Calculated properties

w-aluminum nitride, under uniaxial strain of -3% in the [1-100] direction by PBEsol → electron effective mass m* 0.30 mₑ
cubic boron phosphide, at a pressure of 12 GPa by GW (G₀W₀@PBE) → calculated energy gap 1.86 eV; vs measured: BP (zinc blende, F-43m) at ambient pressure: band gap 2.0 eV
L10 PtZn (P4/mmm), at 7.5 GPa by optB88-vdW → volume 14.2 A^3/atom; vs measured: PtZn (P4/mmm) at ambient pressure: volume 14.40 Å³/atom (diffraction)
T2-MgAl2C2, ε_biax = +1.6% in the (11-20) plane by LDA (VWN) → calculated energy gap 1.68 eV
TiSi3C4 (No. 115) by PBE → hole eff. mass (directional harmonic avg.) 0.660 mₑ
chalcopyrite lithium gallium telluride, at a pressure of 2 GPa by PBEsol → relative volume variation -5.780 %
ZrSiC2 (P3m1), -1.2% uniaxial strain along [11-20] by r2SCAN (remark: doubtful) → hole eff. mass (directional harmonic avg.) 0.368 mₑ
Nb6InSn (No. 200) by PET-OMAD-S (machine-learned potential) (remark: doubtful: the cell is unstable against strain in DFT) → K0 150 GPa
θ-tantalum nitride, under uniaxial strain of +0.75% in the [1-100] direction by PET-OMat-S (machine-learned potential) → E_strained − E_unstrained 1.088 meV per atom, stress along the uniaxial loading direction (positive for tension) 4.259 GPa
TiWGe2 (No. 99) by PBEsol → volume 15.3 A^3/atom
AlB2-type NbB2 (P6/mmm) by PBE → volume 9.3 A^3/atom
Ag3Sb (Pmm2) by PBEsol → unit-cell parameter a 3.152 Å, unit-cell edge length b 4.682 Å, unit cell dimension c 5.103 Å, ρ 9.820 g/cm^3, avg. NN distance rNN 2.899 Å; vs measured: a = 2.979, b = 4.813, c = 5.215 Å (diffraction, on the paper's own axes), density 9.74 g/cm³ (dyscrasite)
CaCP2 (No. 166) by PBEsol (remark: doubtful) → average high-frequency dielectric constant 9.458, directionally averaged long-wavelength refractive index 3.075
Zr2RuN (No. 194), at the lattice parameters of Zr2RuC by LDA → calculated energy gap 0.00 eV
TaNb2 (No. 227), at the lattice parameters of TaV2 by AM05 → mean density of states in a window of roughly ±0.2 eV centred on EF 0.530 states/eV per atom
MoSiC2 (No. 160) by optB88-vdW (remark: doubtful: it includes the strain energy of another functional's geometry) → E_form 0.22 eV/atom
Ni3PdIn2 (No. 187) by PBEsol → K0 135 GPa
NbIr2Al (No. 123) by PBEsol → mean density of states in a window of roughly ±0.2 eV centred on EF 0.462 states/eV per atom, mean Fermi speed 6.665 10⁵ m/s, Hill-averaged shear modulus GH 139.2 GPa, Young's modulus (Voigt–Reuss–Hill average) 356.1 GPa, elastic stiffness constant C11 478.5 GPa, elastic stiffness constant C12 135.1 GPa
InBP2 (No. 115) by rSCAN → volume 17.8 A^3/atom
calcium cyanamide (No. 166) by PET-OMAD-S (machine-learned potential) → K0 71 GPa
B2 CuZn by PBEsol → elastic stiffness constant C44 98.64 GPa, orientationally averaged unscreened plasma frequency 9.762 eV, (ρλ)_avg over directions 6.994 10⁻¹⁶ Ω m², VRH Poisson's ratio 0.375; vs measured: C44 82.4 GPa (single crystal), Poisson's ratio 0.356 (298 K, adiabatic, Hill average of single-crystal elastic constants, ultrasonic)
vanadium monoselenide (No. 194), at the lattice parameters of VP by PBE → mean density of states in a window of roughly ±0.2 eV centred on EF 0.706 states/eV per atom, mean Fermi speed 3.764 10⁵ m/s
cubic gallium phosphide, ε_biax = -3% in the (111) plane by PBEsol → shear sound speed (polycrystalline) 3.532 km s⁻¹, Debye temperature ΘD from the average sound velocity 437.5 K; vs measured: unstrained GaP (F-43m): transverse speed of sound 3.75 km/s; unstrained GaP (zincblende, F-43m): Debye temperature 456 K
TiMoGe2 (No. 99) by r2SCAN → E_form -0.28 eV/atom